Simulation summary

GaAlB₂P₄ [Amm2]; PET-OMAD-S (machine-learned potential); bulk modulus 114 GPa
AlB2-type chromium diboride; HISS (remark: without LO-TO splitting); highest zone-center phonon frequency 946 cm⁻¹
MoTe2 [P-6m2]; HSE06; calculated smallest direct gap 1.549 eV [experimental value: MoTe2 (P63/mmc): smallest direct gap = 1.03 eV (room-temperature photoluminescence)]
RbLiZnS₂ [C2/c], +1.5% biaxial strain parallel to (100); PBEsol; static dielectric constant 10
GaB2P3 [P3m1], at 16 GPa; r²SCAN (remark: without LO-TO splitting); highest zone-center phonon frequency 830 cm⁻¹
La₃SnP₄ [Pm-3m]; HSE06; calculated band gap 0.0 eV
La₄PdAg₃ [P4/mmm]; AM05; density of states within about 0.2 eV of the Fermi level 1.105 states/eV per atom
RhCu2In [P4/mmm], +1.2% uniaxial strain along [001]; r²SCAN; lattice constant a 3.782 Å; lattice constant c 3.983 Å; density 10.05 g/cm³; mean distance to the nearest neighbour 2.675 Å; shortest distance from Cu to its first shell of neighbours 2.675 Å; longest distance from Cu to its first shell of neighbours 2.746 Å
Nb₂WCN₂ [Amm2], shear strain of +3% between the [010] and [001] directions; rev-vdW-DF2; calculated band gap 0.0 eV
GaAl₅P₆ [C222]; r²SCAN; bulk modulus 91 GPa
Sc₂O [P6₃mc]; LDA; volume 15 Å³ per atom
silver indium telluride [C2/m]; BEEF-vdW; calculated band gap 0.0 eV [experimental value: AgInTe2 (I-42d): band gap = 0.99 eV (300 K, indirect, absorption)]
BaSrCuO₂Se [I4/mmm], +1% biaxial strain parallel to (001); r²SCAN; volume 19 Å³ per atom
TaTiN [P4/nmm]; MACE-MPA-0 (machine-learned potential) (remark: without LO-TO splitting); highest zone-center phonon frequency 474 cm⁻¹
SrAgSi [P6₃/mmc]; PET-MAD-S 1.6 (machine-learned potential); elastic constant C44 33.26 GPa; Poisson's ratio (Hill average) 0.279; longitudinal speed of sound in a polycrystal 4.358 km/s; transverse speed of sound in a polycrystal 2.413 km/s; elastic Debye temperature 273.3 K
Mg₃STe₂ [P-3m1], +2% biaxial strain parallel to (10-10); r²SCAN; calculated smallest direct gap 1.688 eV
Hf₂Mn₃Ga [R-3m]; HSE06; elastic constant C33 251.0 GPa; elastic constant C44 75.13 GPa; Poisson's ratio (Hill average) 0.314; longitudinal speed of sound in a polycrystal 4.974 km/s; transverse speed of sound in a polycrystal 2.592 km/s; elastic Debye temperature 354.5 K
Sr2PtAl [R3m], +2% uniaxial strain along [11-20]; HSE06; calculated band gap 0.0 eV
Sr₂Cu₃Sn [R-3m]; HSE06; density of states within about 0.2 eV of the Fermi level 0.431 states/eV per atom
VNbCSn [P-6m2]; PET-MAD-S 1.6 (machine-learned potential); volume 15 Å³ per atom
Mo₆RuAlC₄ [P-6m2]; PBEsol (remark: doubtful); resistivity from phonons at 300 K (in the basal plane) 60.92 μΩ cm; resistivity from phonons at 300 K (along c) 251.6 μΩ cm; electron-phonon coupling constant λ 1.223; electrons' mean free path at 300 K 1.384 nm
strontium hafnate [R3c], at the lattice parameters of CaHfO₃; HLE16; mean electronic relative permittivity 4.006; long-wavelength refractive index (mean over directions) 2.002; birefringence (extraordinary less ordinary index) -0.004
CoGeSTe [Cm], at the lattice parameters of SnGeSTe; PBEsol; density of states within about 0.2 eV of the Fermi level 0.651 states/eV per atom; spin polarisation near the Fermi level -60.75 %; largest spin moment on one atom 1.535 μB
PdAu2In [P4/mmm]; r²SCAN; lattice constant a 4.107 Å; lattice constant c 4.138 Å; density 14.64 g/cm³; mean distance to the nearest neighbour 2.904 Å; shortest distance from Au to another atom 2.904 Å